First-principles data

Ni3PtGeSi3 (Pm), (010)-plane biaxial strain: +1% | PET-OMat-S (machine-learned potential) | volume: 13.4 Å³/atom
ZnCdLi2F6 (R3), (11-20)-plane biaxial strain: -1.5% | SevenNet-l3i5 (machine-learned potential) | volume: 11.6 Å³/atom
RuNbPb2O6 (P4/mmm) | DFT-PBE | volume: 13.2 Å³/atom
MnMoB8 (P2/m) | SevenNet-l3i5 (machine-learned potential) | volume: 8.1 Å³/atom
rock-salt ZrN (Fm-3m) | r2SCAN+rVV10 | volume: 12.0 Å³/atom; vs experiment: volume 11.99 Å³/atom (diffraction)
NiFe7 (C2/m), (001)-plane biaxial strain: +1% | PET-OMat-S (machine-learned potential) | volume: 11.7 Å³/atom
CuCdPF (P-6m2) | DFT (LDA) | volume: 16.8 Å³/atom
Ti2SrB2O7 (R32), -1.5% uniaxial strain parallel to [11-20] | PET-OMat-S (machine-learned potential) | volume: 16.1 Å³/atom